{"compound": "siderite (iron carbonate)", "space_group": "No. 167", "method": "r2SCAN+U, at 300 K with vibrations", "average volume per atom [Å3/atom]": 10, "experiment": "volume 9.77 Å³/atom (diffraction)"}
{"compound": "Li3NiCoMnO6", "space_group": "No. 5", "method": "DFT-r2SCAN", "average volume per atom [Å3/atom]": 8}
{"compound": "2H-zinc sulfide", "method": "AM05", "average volume per atom [Å3/atom]": 19, "experiment": "volume 19.81 Å³/atom (diffraction)"}
{"compound": "hP12-tungsten diboride", "method": "optB88-vdW", "average volume per atom [Å3/atom]": 9, "experiment": "volume 8.91 Å³/atom (diffraction)"}
{"compound": "tetragonal lead titanate", "space_group": "No. 99", "method": "RPBE", "remark": "it relaxed far from the starting structure", "average volume per atom [Å3/atom]": 15, "experiment": "volume 12.67 Å³/atom (158 K, diffraction)"}
{"compound": "HoAu2", "space_group": "No. 139", "method": "vdW-DF3-opt2", "average volume per atom [Å3/atom]": 20, "experiment": "volume 20.15 Å³/atom (diffraction)"}
{"compound": "zincblende aluminum arsenide", "space_group": "No. 216", "method": "B3LYP", "average volume per atom [Å3/atom]": 24, "experiment": "volume 22.67 Å³/atom (diffraction)"}
{"compound": "Ca3Ga3TaSi2O14", "space_group": "P321", "method": "rev-vdW-DF2", "average volume per atom [Å3/atom]": 12, "experiment": "volume 12.35 Å³/atom (diffraction)"}
{"compound": "gold(III) chloride", "space_group": "No. 14", "method": "PET-MAD (a learned potential that was trained on r2SCAN), at its own relaxed structure and not DFT's", "average volume per atom [Å3/atom]": 27, "experiment": "volume 26.81 Å³/atom (diffraction)"}
{"compound": "La2O2(SO4)", "space_group": "C2/c", "method": "DFT-PBEsol", "average volume per atom [Å3/atom]": 13}
{"compound": "sulvanite Cu3VS4", "space_group": "P-43m", "method": "vdW-DF-cx", "average volume per atom [Å3/atom]": 19, "experiment": "volume 19.59 Å³/atom (diffraction)"}
{"compound": "B20 RuGe", "method": "DFT (LDA)", "average volume per atom [Å3/atom]": 14}
{"compound": "zincblende zinc telluride", "method": "r2SCAN-L", "average volume per atom [Å3/atom]": 29, "experiment": "volume 28.08 Å³/atom (diffraction)"}
{"compound": "alpha-cadmium arsenide", "space_group": "No. 142", "method": "MS2", "average volume per atom [Å3/atom]": 25, "experiment": "volume 25.36 Å³/atom (100 K, diffraction)"}
{"compound": "alpha-lithium oxide", "method": "PET-OMATPES (a learned potential that was trained on r2SCAN), at its own relaxed structure and not DFT's", "average volume per atom [Å3/atom]": 8, "experiment": "volume 8.23 Å³/atom (diffraction)"}
{"compound": "defect chalcopyrite mercury gallium selenide", "method": "BLYP", "average volume per atom [Å3/atom]": 29}